Calculated properties

Ta2O5 (Cmmm), (010) surface, 13.0 Å film / HSE06@PBE / calculated E_gap 2.79 eV; vs experiment: bulk Ta2O5 (Amm2): band gap 4.0 eV (powder, diffuse reflectance)
KCaCO₃F, slab model of the (112̄0) surface, approximately 8 Å thick, with S on the outermost O sites / PBE+D4 / calculated E_gap 3.39 eV
In₂SeS (Pm) / r2SCAN+D3(BJ) / calculated E_gap 1.09 eV
Ga₃Al₃Sb₃BiAs₂ (Cm) / r2SCAN+D3(BJ) / calculated E_gap 0.64 eV
β-gallium sesquioxide / RPBE / calculated E_gap 2.19 eV; vs experiment: band gap 4.9 eV (monoclinic)
monoclinic hafnium(IV) oxide (P2₁/c) / DFT (PBEsol) / calculated E_gap 4.03 eV; vs experiment: band gap 6.0 eV (monoclinic, approximate)
Pb₂SnO₃ (P2₁/m) / HSE06@PBE / calculated E_gap 1.04 eV
B2CSe (R3m) / HSE06@PBE / calculated E_gap 1.32 eV